Calculated properties

trigonal AgIr2Mg6(11-20) surface (space group P-3m1), 6.8-Å-thick slab | LDA (remark: doubtful: it includes the strain energy of another functional's geometry) | surface energy γ: 1.43 J/m2
orthorhombic RuMgO4 (space group Pnc2), neutral V_Mg, periodic cell with 24 atoms | PBEsol+DMFT | largest long-lived d-shell local moment in the paramagnetic state: 0.295 Bohr magnetons | largest equal-time local magnetic moment of any d shell: 1.709 Bohr magnetons
hexagonal Ag3Pt2Sc3 (space group P-62m) | r²SCAN | C33: 120.7 GPa | C44: 45.80 GPa | ν_VRH: 0.340 | polycrystalline longitudinal elastic wave velocity vl: 4.081 km s⁻¹ | aggregate shear-wave velocity VS: 2.008 km s⁻¹ | Debye characteristic temperature from elastic data: 252.2 K
tetragonal ordered Ge0.5Si0.5O2(001) surface (space group P-42_1m), 5.6-Å-thick slab | r²SCAN | mean nearest-neighbour (NN) spacing: 1.684 Å | slab thickness between the outermost nuclei: 5.603 Å | shortest interatomic distance: 1.662 Å
tetragonal Bi2CaSr4O2 (space group P4/mmm) | SevenNet-0 (machine-learned potential) | formation energy from the elements: -1.76 eV atom⁻¹
monoclinic Pb7Se3Te4 (space group Cm), neutral H_i, 42-atom cell, chemical potentials of the pure elements | LAK (remark: doubtful: it includes the strain energy of another functional's geometry) | E_f: 1.96 eV
rhombohedral Sn3Pt2(10-11) surface (space group R-3c), 5.6-Å-thick slab | SG4 (remark: doubtful: it includes the strain energy of another functional's geometry) | surface energy γ: 0.79 J/m2
orthorhombic Al6Ru (space group Cmcm), Ag_Al (site 3 of 3), on 1 of 24 sublattice sites | vdW-DF-C09 (remark: doubtful: it includes the strain energy of another functional's geometry) | ΔE_sub: 0.28 eV
monoclinic Al5Cr2Hf (space group C2/m), neutral Hf_Al (next to 8 Al and 4 Hf), 32-atom cell, chemical potentials of the pure elements | HSE (remark: doubtful: it includes the strain energy of another functional's geometry) | E_f: 1.34 eV
monoclinic Lu2Si2O7 (space group C2/m), In_Si, on 1 of 8 sublattice sites | HSE | calculated largest gap near EF: 4.148 eV | calculated energy of the lowest unoccupied state relative to the highest occupied state: 1.773 eV | total spin magnetic moment of the cell: 1 Bohr magnetons | largest on-site spin moment: 0.788 Bohr magnetons; vs observed: undoped Lu2Si2O7 (C2/m): optical gap = 7.15 eV (10 K, exciton peak in synchrotron VUV luminescence excitation)
tetragonal Zn8Cu (space group I4/mmm) | r²SCAN | mean atomic volume: 13.8 Å^3/atom
monoclinic Ga2MgBa2As4 (space group C2/m) | GGA-PBEsol | calculated band gap: 0.00 eV
monoclinic ordered Zr0.6Ti0.4O (space group C2/m) | vdW-DF (remark: doubtful: it includes the strain energy of another functional's geometry) | energy of mixing ΔE_mix (reference states: TiO and ZrO, both in space group C2/m): 14.23 meV per atom
monoclinic ordered RbInSe1.5S0.5 (space group Pm) | HSE | density: 4.969 g/cm3 | mean nearest-neighbour (NN) spacing: 2.892 Å | unit-cell edge length a: 7.026 Å | b-axis lattice constant: 4.062 Å | length of lattice vector c: 8.182 Å | conventional unit cell angle β: 106.7 deg
Cu2Ba2O3, (100) film, ca. 13 Å thick, in the ordered crystal's own setting | GGA-PBEsol | ionization potential: 3.44 eV
orthorhombic Zn2Cu5Au (space group Pbam), neutral V_Cu (site 2 of 3), periodic cell with 32 atoms | r²SCAN | mean radial shift ⟨Δr⟩ of the defect's first neighbours (negative if inward): -0.021 Å | maximum atomic displacement in the host lattice: 0.129 Å
cubic WNb(111) surface (space group Fd-3m), 18.5-Å-thick slab | HISS | work function φ: 3.60 eV
CuZn2WO6 (space group P1), neutral O vacancy (site 5 of 6), 30-atom cell, from the pure elements | AM05 (remark: doubtful: it includes the strain energy of another functional's geometry) | E_f: 2.76 eV
rhombohedral CuCo8Hf3 (space group R3m) | r²SCAN | average DOS within approximately ±0.4 eV of the Fermi level: 0.851 states/eV per atom | spin polarization near the Fermi level: -48.14 % | largest on-site spin moment: 1.670 Bohr magnetons
tetragonal Sr2Sb2Te(101) surface (space group I4/mmm), 4.2-Å-thick slab | r2SCAN+SOC | ionization potential: 3.33 eV
rhombohedral Zr3O (space group R-3c) | r2SCAN+rVV10 (remark: doubtful: it includes the strain energy of another functional's geometry) | formation energy from the elements: -1.57 eV atom⁻¹
Ti2Ge (space group I4/mmm), (001) surface, 7.1 Å film | r²SCAN | average DOS within approximately ±0.2 eV of the Fermi level: 1.349 states/eV per atom
monoclinic Ge3C5 (space group Cm) | PET-OMAD-S+D3(BJ) (machine-learned potential) | aggregate shear-wave velocity VS: 5.160 km s⁻¹ | Debye characteristic temperature from elastic data: 784.6 K
monoclinic V3BaO8 (space group P2_1/m), Cl_O (site 6 of 6), doped with 3.12% chlorine | HSE | unit-cell edge length a: 7.490 Å | b-axis lattice constant: 5.580 Å | length of lattice vector c: 8.406 Å | average distance from the dopant site to its 2 nearest neighbors: 2.462 Å | change in cell volume per atom: 3.153 %
monoclinic TaLaCa2O6(010) surface (space group C2/m), 8.8-Å-thick slab | r²SCAN (remark: doubtful: the cells may differ in a second way, such as a distortion that only some of them made, so their differences needn't come from the stated change) | E_vac − E_CBM: 3.44 eV
tetragonal Au2IrSc (space group P4/mmm), La_Sc, on 1 of 8 sublattice sites | GGA-PBEsol | average DOS within approximately ±0.4 eV of the Fermi level: 0.191 states/eV per atom
hexagonal PdPt3(0001) surface (space group P6_3/mmc), 4.6-Å-thick slab | v2-sregTM | average DOS within approximately ±0.2 eV of the Fermi level: 1.878 states/eV per atom
tetragonal FeSrBa2O6 (space group I4/m) | r²SCAN (remark: doubtful) | average DOS within approximately ±0.4 eV of the Fermi level: 0.398 states/eV per atom | spin polarization near the Fermi level: -87.78 % | largest on-site spin moment: 2.428 Bohr magnetons
monoclinic Al3Cu4Ir3(100) surface (space group P2/m), 11.3-Å-thick slab | HSE | work function φ: 4.57 eV
rhombohedral SbInSeTe2 (space group R3m), sheet, 2-layer-thick film | LDA (remark: doubtful) | E_vac − E_CBM: 4.47 eV
tetragonal SnGaAu2La(100) surface (space group P4/nmm), 4.5-Å-thick slab | r²SCAN | average DOS within approximately ±0.2 eV of the Fermi level: 0.624 states/eV per atom
trigonal ordered Sn0.4375Ge0.375Si0.1875 (space group P3m1), neutral Sn_Ge (site 5 of 6), periodic cell with 48 atoms | HISS | average DOS within approximately ±0.4 eV of the Fermi level: 0.079 states/eV per atom